Calculated properties

formula & symmetry & case & observed & method & remark & result \\
\hline
ordered W$_{0.25}$Mo$_{0.75}$S$_{2}$ & Pmm2 & Sc substitutional on Mo (Sc$_\text{Mo}$) (site 2 of 3), 1 of 6 replaced & - & optB88-vdW & - & theoretical largest gap near E$_{F}$ 0.270 eV; theoretical occupied-unoccupied gap 0.000 eV \\
ordered LiTa$_{0.5}$Nb$_{0.5}$O$_{3}$ & R3 & Ti substitutional on Nb (Ti$_\text{Nb}$), 1 of 4 replaced & - & RPBE & - & theoretical largest gap near E$_{F}$ 3.319 eV; theoretical occupied-unoccupied gap 0.000 eV \\
Ge3Si & P3m1 & - & - & HSE06 & - & theoretical largest gap near E$_{F}$ 0.832 eV; theoretical occupied-unoccupied gap 0.832 eV \\
BaSrTi2O6 & R3m & N substituting for O (5-fold site), 16.7% N & Ba0.5Sr0.5TiO3 (alloy, Pm-3m): optical gap = 3.2 eV (film, spin-coated at 8000 rpm on Si, annealed at 850 C, Tauc plot from reflectance) & HSE06 & doubtful & theoretical largest gap near E$_{F}$ 0.382 eV \\
ordered Si$_{1.5}$Ge$_{1.5}$N$_{4}$ & R3 & neutral interstitial H atom (H$_\text{i}$), supercell of 28 atoms & - & PBE+D3 & - & theoretical largest gap near E$_{F}$ 3.028 eV; theoretical occupied-unoccupied gap 0.000 eV \\
BiSbSeTe$_{2}$ & - & atomically thin sheet & - & HSE06 & - & theoretical largest gap near E$_{F}$ 1.212 eV; theoretical occupied-unoccupied gap 1.212 eV \\
AlN & F-43m & Cd substituting for Al, 1 in 27 & undoped AlN (zincblende, F-43m): band gap = 5.4 eV (0 K) & HSE03 & - & theoretical largest gap near E$_{F}$ 3.396 eV; theoretical occupied-unoccupied gap 0.000 eV; net μ$_{spin}$ per cell 1 Bohr magnetons; maximum local spin moment 0.140 Bohr magnetons \\
ordered W$_{0.5}$Mo$_{0.5}$SSe & R3m & - & W0.5Mo0.5SSe (alloy, P63/mmc): optical gap = 1.74 eV (nanostructure, UV-Vis absorbance) & r2SCAN+D3(BJ) & - & theoretical largest gap near E$_{F}$ 0.863 eV; theoretical occupied-unoccupied gap 0.863 eV \\
zircon-type hafnium(IV) silicate & - & - & HfSiO4 (amorphous): band gap = 6.0 eV & r2SCAN+D3(BJ) & - & theoretical largest gap near E$_{F}$ 5.869 eV; theoretical occupied-unoccupied gap 5.869 eV \\
Th$_{2}$N$_{2}$Se & I4/mmm & - & - & HSE06+D3(BJ) & - & theoretical largest gap near E$_{F}$ 2.584 eV; theoretical occupied-unoccupied gap 2.584 eV \\
C$_{3}$Si & P$\bar{4}$m2 & neutral antisite Si on the C sublattice (Si$_\text{C}$) (next to 2 C and 2 Si), (001)-oriented, in-plane biaxial strain of +1%, supercell size 32 atoms & - & HSE06 & - & theoretical largest gap near E$_{F}$ 1.433 eV; theoretical occupied-unoccupied gap 1.433 eV \\
ordered Hf$_{0.75}$Zr$_{0.25}$O$_{2}$ & P$\bar{4}$m2 & - & - & LDA & - & theoretical largest gap near E$_{F}$ 4.233 eV; theoretical occupied-unoccupied gap 4.233 eV \\
antimony(III) iodide (SbI$_{3}$) & P$\bar{3}$1m & neutral interstitial Li atom (Li$_\text{i}$), supercell of 24 atoms & undoped SbI3 (R-3): band gap = 2.1 eV (single crystal, 295 K, optical absorption) & LDA & - & theoretical largest gap near E$_{F}$ 1.670 eV; theoretical occupied-unoccupied gap 0.000 eV \\
3R-LaCuO$_{2}$ & - & neutral vacant Cu site (Va$_\text{Cu}$), -1.5% biaxial strain in the (0001) plane of the ordered structure, 28-atom supercell & - & HSE06 & - & theoretical largest gap near E$_{F}$ 3.730 eV; theoretical occupied-unoccupied gap 0.000 eV; net μ$_{spin}$ per cell 1 Bohr magnetons; maximum local spin moment 0.169 Bohr magnetons \\
ordered CsCl$_{0.5}$Br$_{0.5}$ & P4/mmm & S substitutional on Br (S$_\text{Br}$), biaxial ε$_{∥}$ = +1.2% on (001), 25% S & - & HSE06 & - & theoretical largest gap near E$_{F}$ 4.210 eV; theoretical occupied-unoccupied gap 0.000 eV; net μ$_{spin}$ per cell 1 Bohr magnetons; maximum local spin moment 0.529 Bohr magnetons \\
tetragonal dimagnesium titanate & - & - & - & r²SCAN & - & theoretical largest gap near E$_{F}$ 4.005 eV; theoretical occupied-unoccupied gap 4.005 eV \\
ordered In$_{0.25}$Ga$_{0.75}$S & P3m1 & As substitutional on S (As$_\text{S}$) (site 2 of 4), 1 of 16 replaced & - & r2SCAN+rVV10 & doubtful: the moment doesn't fit the electron count, so bands are partly filled on this k-mesh & theoretical largest gap near E$_{F}$ 1.058 eV; theoretical occupied-unoccupied gap 0.000 eV \\
LaBi$_{2}$FeO$_{6}$ & R3 & Ge substitutional on Bi (Ge$_\text{Bi}$) (6-fold site), 1 of 6 replaced & - & B3LYP & doubtful & theoretical largest gap near E$_{F}$ 1.555 eV \\
Cs4CdAsP & R3m & Zn substituting for Cd, 1 in 4 & - & HSEsol & - & theoretical largest gap near E$_{F}$ 1.280 eV; theoretical occupied-unoccupied gap 1.280 eV \\
dibismuth tritelluride (Bi$_{2}$Te$_{3}$) & - & neutral vacant Bi site (Va$_\text{Bi}$) in a sheet, supercell of 35 atoms & - & GGA-PBE & - & theoretical largest gap near E$_{F}$ 0.716 eV; theoretical occupied-unoccupied gap 0.000 eV \\
tausonite (strontium titanium oxide) & - & - & band gap = 3.2 eV (powder, photoelectrochemical photocurrent spectrum) & GGA-PBE & - & theoretical largest gap near E$_{F}$ 1.838 eV; theoretical occupied-unoccupied gap 1.838 eV \\
InGa2AlO6 & Cm & - & - & HSE06@PBE & - & theoretical largest gap near E$_{F}$ 3.776 eV; theoretical occupied-unoccupied gap 3.776 eV \\
ordered Mg$_{0.5}$Zn$_{0.5}$O & Pmn2$_{1}$ & +1% biaxial strain in the (001) plane, {100} in the parent tetragonal cell & Mg0.5Zn0.5O (alloy): band gap = 4.5 eV (film) & HSE06 & - & theoretical largest gap near E$_{F}$ 3.462 eV; theoretical occupied-unoccupied gap 3.462 eV \\
LiH$_{2}$N & P4$_{2}$/ncm & Mn substitutional on Li (Mn$_\text{Li}$), 25% Mn substitution & - & r2SCAN+rVV10 & doubtful: the moment doesn't fit the electron count, so bands are partly filled on this k-mesh & theoretical largest gap near E$_{F}$ 0.463 eV; theoretical occupied-unoccupied gap 0.000 eV \\